C7H4N3OTl (P-1): calculated and measured properties

Volume. Calculations give 11.62 Å³/atom with r²SCAN+rVV10. Experiment gives 12.14 Å³/atom (120 K, diffraction).